First-principles data

MACE-MPA-0 (machine-learned potential) predicts that PbTiTeO₆ (P6̄c2, no. 188) has a cell volume per atom of 14.7 Å3/atom.

DFT-PBEsol predicts that ZrNbGa (I4/mmm, no. 139) (+2% uniaxial strain along [110]) has a cell volume per atom of 18.6 Å3/atom.

DFT-PBEsol predicts that InF₃ (R3̄c, no. 167) (remark: doubtful: the pseudopotential, basis or grid may have caused an error) has a cell volume per atom of 14.9 Å3/atom. As measured, it has a volume of 15.19 Å³/atom (diffraction).

DFT-PBEsol gives Ba₇Sb₃N₂ (I4/mmm, no. 139) a cell volume per atom of 33.9 Å3/atom.